| Formula | Space group | Case | expt. | Functional | Remark | Volume [Å³ per atom] |
|---|---|---|---|---|---|---|
| 1T-HfSe2 | P-3m1 | -1% biaxial strain in the (0001) plane | - | PET-MAD-S 1.6+D3(BJ) (machine-learned potential) | - | 24.7 |
| PdCo2Pt3Ni2 | P4mm | - | - | EAM (force field) | - | 12.8 |
| cubic STO | Pm-3m, No. 221 | at 4 GPa | SrTiO3 (Pm-3m) at ambient pressure: volume = 11.91 Å³/atom (diffraction) | DFT-PBE | - | 12.0 |
| MgGeAs2 | Pna21 | - | - | PET-OMat-S+D3(BJ) (machine-learned potential) | - | 24.6 |
| Sc3Al2N5 | R-3m | - | - | AM05 | - | 10.0 |
| ordered W₀.₅Mo₀.₅N | P-3m1, No. 164 | - | - | PET-OMat-S (machine-learned potential) | - | 10.1 |
| NaCl-type lanthanum arsenide | - | - | volume = 28.72 Å³/atom (diffraction) | PET-MAD-S 1.6 (machine-learned potential) | - | 29.1 |
| indium antimonide-I | - | uniaxial [111] strain of -0.8% | unstrained InSb (F-43m): volume = 33.85 Å³/atom (diffraction) | DFT-PBEsol | - | 34.6 |
| Ga3P2As | P3m1 | - | - | DFT-PBE | - | 21.9 |
| rock-salt YN | Fm-3m | - | volume = 14.65 Å³/atom (diffraction) | PET-MAD-S 1.6 (machine-learned potential) | - | 14.8 |
| Ge₂Sc₂Te₅ | P3m1, No. 156 | P3m1 atomic arrangement with 36% mixed pairs | - | rev-vdW-DF2 | - | 28.7 |
| HfO₆Sc₂Sr | P4/mmm, No. 123 | at 3 GPa | - | DFT-PBEsol | - | 12.1 |
| C₆NbSi₅ | P3m1, No. 156 | (0001) biaxial strain, ε = +0.8% | - | PET-OMat-S (machine-learned potential) | - | 11.3 |
| CuAlZr2O6 | Pmm2 | at 5 GPa | - | DFT-PBEsol | - | 11.9 |
| In₅N₆Sc | P31m, No. 157 | - | - | DFT-PBEsol | - | 15.2 |
| Au₅CoSn₂ | Pmm2, No. 25 | at 2.5 GPa | - | PET-OMat-S (machine-learned potential) | - | 18.2 |
| LaPbSc | I4/mmm, No. 139 | - | - | PET-OMAD-S (machine-learned potential) | - | 29.2 |
| GaAlAsP | Pm | - | - | GFN1-xTB (tight binding) | - | 22.2 |
| InB3N4 | Imm2 | at 3 GPa | - | rev-vdW-DF2 | - | 10.5 |
| GeHfRh | P-62m, No. 189 | - | - | DFT-PBEsol | - | 16.0 |
| N₈Si₅Ti | I-4, No. 82 | - | - | GFN1-xTB (tight binding) | - | 10.4 |
| FeGaO₃ | R32, No. 155 | (11-20) biaxial strain, ε = +2.4% | - | DFT-PBE | not the ground state | 10.6 |
| MgPb₂S₂Se | Imm2, No. 44 | - | - | DFT-PBEsol | - | 24.1 |
| NiPdPtRu | Pmmm, No. 47 | - | - | DFT-PBE | - | 14.0 |
| hexagonal close-packed lanthanum | - | - | La (Fm-3m): volume = 37.13 Å³/atom (diffraction) | DFT-PBE | - | 37.7 |
| Se₄Sn₃Te₂ | C2/m, No. 12 | at 1.5 GPa | - | DFT-PBE | - | 28.1 |
| sulvanite-type copper tantalum telluride | - | - | - | PET-OMat-S (machine-learned potential) | - | 27.1 |
| PbGe7 | P3m1 | -2% uniaxial strain along [0001] | - | SevenNet-0 (machine-learned potential) | - | 26.2 |
| CaNaSb | P4/nmm, No. 129 | - | - | MACE-MPA-0 (machine-learned potential) | - | 33.7 |
| MgO₄SiZn | Imma, No. 74 | - | - | DFT (r2SCAN) | - | 9.5 |
| ordered InAs₀.₅Sb₀.₅ | P3m1, No. 156 | - | - | DFT (r2SCAN) | - | 31.8 |
| ordered PbBr₀.₅I₁.₅ | P3m1, No. 156 | - | - | BLYP+D3 | - | 42.8 |